- GeSi5 (space group Imm2): HSE06@PBE theoretical smallest direct gap 1.643 eV
- Sn3CdO4 (space group C2/m), +3.6% biaxial strain in the (001) plane: HSE06@PBE theoretical smallest direct gap 1.952 eV
- CdI2-type HfS2: PBE0 theoretical smallest direct gap 3.410 eV
- NaH (space group Fm-3m): PBE theoretical smallest direct gap 4.582 eV
- rutile GeO2 (space group P4_2/mnm), +1.6% uniaxial deformation along [100], cell otherwise fixed: HSE06@PBE theoretical smallest direct gap 3.247 eV [expt.: unstrained GeO2 (rutile, P42/mnm): band gap 4.68 eV (10 K, optical absorption)]
- ZnCdMg2Se4 (space group Pm), +2% uniaxial deformation along [100], cell otherwise fixed: PBE0@PBE theoretical smallest direct gap 2.996 eV
- TiSiO4 (space group P2), under biaxial strain of -0.5% in the (001) plane: HSE06 theoretical smallest direct gap 5.804 eV
- HfGeO4 (space group P-4m2), using the HfZrO4 cell parameters: GW (G0W0 from PBE) theoretical smallest direct gap 0.906 eV
- AlSc2N3 (space group P-3m1), +2% [11-20] uniaxial strain: LDA theoretical smallest direct gap 1.215 eV
- cassiterite (SnO2): GW (G0W0 from PBE) theoretical smallest direct gap 2.020 eV [expt.: band gap 3.54 eV (rutile, 298 K, direct)]
- GeBi2Sb2Te7 (space group P3m1): HSE06 (remark: doubtful: the step to a band edge, which was taken from another method's bands, may not hold here) theoretical smallest direct gap 0.496 eV
- Al2GaInP4 (space group Pmm2): GW (G0W0 from PBE) theoretical smallest direct gap 2.223 eV
- MgBaK2P2O8 (space group P-3m1): HSE06@PBE theoretical smallest direct gap 7.505 eV
- Li2TaPO6 (space group P4/m): GW (G0W0 from PBE) theoretical smallest direct gap 4.529 eV
- MoWSe2Te2 (space group P3m1), under biaxial strain of +2% in the (0001) plane: HSE06@PBE (remark: doubtful: the step to a band edge, which was taken from another method's bands, may not hold here) theoretical smallest direct gap 1.516 eV
- WZ InP: r2SCANh theoretical smallest direct gap 1.444 eV [expt.: InP (P63mc): band gap 1.42 eV (nanostructure, 300 K, photoluminescence)]
- C (space group Fd-3m), biaxially strained by +3% in the (001) plane, cell otherwise fixed: GW (G0W0 from PBE) theoretical smallest direct gap 6.660 eV [expt.: unstrained C (diamond, Fd-3m): smallest direct gap 7.3 eV (Γ25'v to Γ15c)]
- AlB3N2P2 (space group Pmm2): PBE+D3(BJ) theoretical smallest direct gap 1.197 eV
- α-MgCl2 (space group R-3m), at 1 GPa: HSE06@PBE theoretical smallest direct gap 6.982 eV [expt.: MgCl2 (R-3m) at ambient pressure: band gap 9.2 eV]
- Mo3WS3Se5 (space group P3m1), [0001]–[1-100] shear strain: +4.5%: LDA theoretical smallest direct gap 0.493 eV
- AlB3N4 (space group Pmm2): HSE06@PBE theoretical smallest direct gap 4.289 eV
- WSSe (space group P-6m2): GW (G0W0 from PBE) theoretical smallest direct gap 1.441 eV [expt.: WSSe (alloy, P63/mmc): optical gap 1.77 eV (1 layer, micro-photoluminescence peak)]
- TiHfO4 (space group Pc), -1.5% [001] uniaxial strain: rev-vdW-DF2 theoretical smallest direct gap 3.397 eV
- wurtzite GaAs (space group P63mc): HSE06 theoretical smallest direct gap 1.405 eV [expt.: GaAs (cubic, F-43m): band gap 1.4 eV (298 K)]
- Zn2SeTe (space group R3m), under biaxial strain of +1.5% in the (0001) plane: r2SCAN theoretical smallest direct gap 1.074 eV [expt.: unstrained ZnSe0.5Te0.5 (alloy, F-43m): band gap 2.3 eV]
- SnSi7C8 (space group R3m): HSEsol theoretical smallest direct gap 2.940 eV
- SnHfS4 (space group Imma), under biaxial strain of -0.75% in the (010) plane: PBE0@PBE theoretical smallest direct gap 1.609 eV
- Sn2PbBaO6 (space group Amm2), under biaxial strain of +1.6% in the (001) plane: GW (G0W0 from PBE) theoretical smallest direct gap 2.037 eV
- PtPI, 2D sheet, both in-plane lattice constants changed by +2%: r2SCAN theoretical smallest direct gap 1.535 eV
- AlInPSb (space group Pmm2), -3% [001] uniaxial strain: rSCAN theoretical smallest direct gap 0.724 eV
- Rb3TiF7 (space group P4/mbm), on the lattice of Cs3TiF7: PBE theoretical smallest direct gap 3.196 eV
- Al2Cu2SSe3 (space group C2): HSE06 theoretical smallest direct gap 2.300 eV